B3LYP run on BST50 (BaSrTi2O6) (P4/mmm, no. 123), 2/2 superlattice finished: theoretical band gap = 3.50 eV [experiment: Ba0.5Sr0.5TiO3 (alloy, Pm-3m): optical gap = 3.2 eV (film, spin-coated at 8000 rpm on Si, annealed at 850 C, Tauc plot from reflectance)]
GW (G₀W₀@PBE) run on ferroelectric lithium tantalate finished: theoretical band gap = 5.41 eV [experiment: band gap = 4.8 eV]
PBE+D2 run on Al2GaP2As (Imm2, no. 44) finished: theoretical band gap = 1.48 eV
HSE06@PBE run on Ag2YInTe4 (I-4, no. 82), 1/1 superlattice finished: theoretical band gap = 1.93 eV
rVV10 run on TiGaAl2Sb2As2 (Pmm2, no. 25), 4/4 superlattice finished: theoretical band gap = 0.00 eV
GGA-PBEsol run on Fe2CuPtNi4 (P2/m, no. 10), 1/1 superlattice finished: theoretical band gap = 0.00 eV
DFT-LDA run on GeSe2, sheet, two layers, parallel, Se over Se finished: theoretical band gap = 0.00 eV
GGA-PBEsol run on SnSb2Se2Te2, sheet finished: theoretical band gap = 0.43 eV
PBE0 run on In3As2Sb (P3m1, no. 156) finished: theoretical band gap = 0.67 eV
GGA-PBE run on FeCoPtNi (R3m) finished: theoretical band gap = 0.00 eV
GGA-PBE run on MoWB4 (P-6m2), 2 + 2 superlattice finished: theoretical band gap = 0.00 eV
PW91 run on Nb2Mo2W2IrPt (P1), 4 + 4 superlattice finished: theoretical band gap = 0.00 eV
GGA-PBEsol run on B2 rubidium chloride finished: theoretical band gap = 4.60 eV [experiment: RbCl (NaCl type, Fm-3m): band gap = 8.2 eV]
r²SCAN run on anatase TiO2 (I41/amd) finished: theoretical band gap = 2.66 eV [experiment: band gap = 3.2 eV (anatase)]
GGA-PBEsol run on LiCuF2 (P63/mmc, no. 194) finished: theoretical band gap = 0.60 eV
r²SCAN run on TiMo2RuCN (Pmm2, no. 25), 2/2 superlattice finished: theoretical band gap = 0.00 eV
BLYP run on Zn4TeSeS2 (Cm, no. 8), 1/1 superlattice finished: theoretical band gap = 0.89 eV
r²SCAN run on C15 HfNi2 (Fd-3m, no. 227) finished: theoretical band gap = 0.00 eV
GGA-PBEsol run on MgZnO2 (P-4m2), 2 + 2 superlattice finished: theoretical band gap = 1.64 eV [experiment: MgZnO2 (alloy, P63mc): band gap = 4.5 eV (film)]
revTPSS run on Ti4P2IBr (P-6m2), 1 + 1 superlattice finished: theoretical band gap = 0.00 eV
MS2 run on In2GaAlSb2As2 (P-4m2, no. 115), 4/4 superlattice finished: theoretical band gap = 0.27 eV
DFT-LDA run on Na6BiP (P-6m2, no. 187), 1/1 superlattice finished: theoretical band gap = 0.00 eV
HSEsol run on molybdenum ditelluride (MoTe2), atomically thin sheet, bilayer, 180° twist, Te above a hollow site finished: theoretical band gap = 1.54 eV
GGA-PBE run on B4N2AsP (R3m, no. 160), 2/2 superlattice finished: theoretical band gap = 0.00 eV
HSE06@PBE run on Ga2AlInP4 (P-42m, no. 111), 1/1 superlattice finished: theoretical band gap = 2.07 eV
PBE+D3(BJ) run on Al2Ga2P3N (Cm, no. 8), 2/2 superlattice (remark: doubtful: the gap is so narrow that the bands may be crossed or inverted) finished: theoretical band gap = 0.14 eV
WC run on TaSnS2 (P63/mmc) finished: theoretical band gap = 0.00 eV [experiment: band gap = 0 eV (a metal, no gap)]
GGA-PBEsol run on ordered ZnSe0.5S0.5 (P3m1, no. 156), 4/4 superlattice finished: theoretical band gap = 1.31 eV
PBEsol0 run on tungsten disulfide (WS2), atomically thin sheet, parallel-stacked bilayer, S on top of S finished: theoretical band gap = 2.90 eV
PBE0@PBE run on CdMgZn2Se2S2 (P3m1, no. 156), 4/4 superlattice finished: theoretical band gap = 2.51 eV
GGA-PBEsol run on TaWN (R-3m, no. 166), 4/4 superlattice finished: theoretical band gap = 0.00 eV
GGA-PBEsol run on CrMo (Cmmm, no. 65), 1/1 superlattice finished: theoretical band gap = 0.00 eV